| Compound | Symmetry | Case | Method | Remark | Result | measured |
|---|---|---|---|---|---|---|
| Ni2AuAgPb4 | P2/m | - | PET-OMat-S (machine-learned potential) | - | formation energy per atom 0.06 eV per atom | - |
| CuMoO₄-III | - | +2% biaxial strain in the (001) plane | r²SCAN | - | cell parameter a 4.827 Å; b-axis length 4.964 Å; cell parameter along the c axis 5.772 Å; crystal density 5.450 g/cm3; mean nearest-neighbour distance 1.837 Å; minimum distance from Cu to its nearest neighbors 1.929 Å | CuMoO4 (P-1): a = 4.737, b = 4.872, c = 5.864 Å (crystal structure determination, on the paper's own axes) |
| trigonal TiMo₂S₈ | P3̄m1, #164 | - | GFN1-xTB (tight binding) | - | electron effective mass 1.62 m0 | - |
| SrO2 | C2/c | +1.5% shear strain between [010] and [001] | HSE06 | - | mean nearest-neighbour distance 1.832 Å; minimum distance from O to its nearest neighbors 1.477 Å; d_max from O to its first coordination shell 1.478 Å | - |
| tetragonal VPO₅ | P4/nmm, #129 | - | rev-vdW-DF2 | - | hole eff. mass (directional harmonic avg.) 1.901 m0; optical transition energy (median) 5.392 eV | - |
| In2Ga2BAs5 | Cm | +1% uniaxial strain along [100] | HSE06 | - | computed direct band gap 0.842 eV; strain energy Es 0.963 meV atom⁻¹; uniaxial stress (tension positive) 1.321 GPa | - |
| trigonal Cd₃Zn₅S₆Se₂ | P3m1, #156 | - | r²SCAN | - | electron effective mass 0.17 m0 | - |
| monoclinic HfZr₂Pd₄As₄ | Pm, #6 | - | LDA | - | DOS within ~0.4 eV of EF 0.246 states/eV per atom | - |
| tetragonal TiW | P4₂/mmc, #131 | - | EAM (force field) | - | V/N 16.9 Å^3/atom | - |
| tetragonal Sc₂In₃B₂N₇ | I4mm, #107 | - | r²SCAN | - | V/N 11.3 Å^3/atom | - |
| WC-type VC | - | - | SCAN | - | net magnetization 0.41 μB per atom | - |
| triclinic CuMnO₂ | P1̄, #2 | +1% uniaxial strain along [100] | r²SCAN | - | largest on-site spin moment 3.708 μB; strain energy Es 0.646 meV atom⁻¹; uniaxial stress (tension positive) 2.103 GPa | unstrained CuMnO2 (triclinic low-temperature crednerite (C-1 setting), P-1): ordered moment 3.03 μB (for Mn, 4 K, neutron powder diffraction) |
| tetragonal CaFeCoC₂ | I4̄m2, #119 | - | r²SCAN | - | V/N 11.5 Å^3/atom | - |
| hexagonal Ca₃Hg₃As₂Sb | P6̄2m, #189 | - | MS1 | doubtful | DOS within ~0.2 eV of EF 0.264 states/eV per atom | - |
| monoclinic TaNb₄Ru₅ | P2/m, #10 | at 5 GPa | r²SCAN | - | d_max from Ta to its first coordination shell 2.649 Å; relative volume change -1.907 % | - |
| C9H5F3MoO3 | P1 | at 8 GPa | PET-OMat-S+D3(BJ) (machine-learned potential) | - | V/N 9.2 Å^3/atom | C9H5F3MoO3 (P1) at ambient pressure: volume 12.06 Å³/atom (123 K, diffraction) |
| tetragonal BaRuGa₆ | P4/mmm, #123 | - | SevenNet-0 (machine-learned potential) | without LO-TO splitting | highest phonon wavenumber at q = 0 (without LO–TO splitting) 188 cm^-1 | - |
| Cd3Mg2S3Te2 | I-4m2 | - | PBEsol | - | bulk modulus 50 GPa | - |
| CaAuIn3 | I4mm | - | SOGGA | - | DOS within ~0.2 eV of EF 0.310 states/eV per atom | - |
| monoclinic In₃AlP₃As | Cm, #8 | +1.2% biaxial strain in the (010) plane | PBEsol | - | electron effective mass 0.07 m0 | - |
| tetragonal Sc₅Ag₄Cd | P4/mmm, #123 | - | HSE06 | - | formation energy per atom -0.30 eV per atom | - |
| HfZr2Ni4Ge4 | Immm | +0.5% uniaxial strain along [100] | PBEsol | - | V/N 14.7 Å^3/atom | - |
| V | Pm-3n | - | r²SCAN | - | cell parameter a 4.769 Å; crystal density 6.238 g/cm3; mean nearest-neighbour distance 2.455 Å | V (bcc, Im-3m): density 5.96 g/cm³ (293 K) |
| orthorhombic Mg₃HgSe₂Te₂ | Amm2, #38 | - | sX-LDA | - | computed direct band gap 1.384 eV; optical transition energy (median) 5.562 eV | - |
| rhombohedral Sc₂MnMoO₆ | R3, #146 | - | r²SCAN | - | crystal density 4.830 g/cm3; mean nearest-neighbour distance 2.056 Å; cell parameter a 5.306 Å; cell parameter along the c axis 14.24 Å; mean Mo-site bond distance (CN = 6) 2.064 Å | - |
| rhombohedral Fe₃Co₂Al₃ | R3m, #160 | at 9 GPa | r²SCAN | doubtful | net magnetization 0.49 μB per atom | - |
| orthorhombic MoCoGe | Pnma, #62 | at 6 GPa | SCAN | - | DOS within ~0.4 eV of EF 0.809 states/eV per atom | - |
| Bi3O4At | P4/mmm | - | PBEsol | - | lowest photon energy hν with α ≥ 10 μm⁻¹ 2.426 eV; R at 589 nm 29.31 %; n(589 nm) 3.349; imaginary part of the refractive index at 589 nm 0.192; n(193 nm) 2.081; imaginary part of the refractive index at 193 nm 1.869 | - |
| ZrW2HfC4 | C2/m | - | BLYP | - | formation energy per atom -0.57 eV per atom | - |
| Ti2Pt2Se7Te | P3m1 | - | r2SCAN+rVV10 | doubtful: it includes the strain energy of another functional's geometry | formation energy per atom -0.84 eV per atom | - |
| Nb2Mo2AgCu3 | P4mm | - | r²SCAN | - | DOS within ~0.2 eV of EF 0.758 states/eV per atom | - |
| α-PbO2-type SiO₂ | - | - | optB86b-vdW+U | - | computed direct band gap 5.559 eV | SiO2 (P42/mnm): optical gap 8.75 eV (single crystal, 290 K, optical absorption threshold) |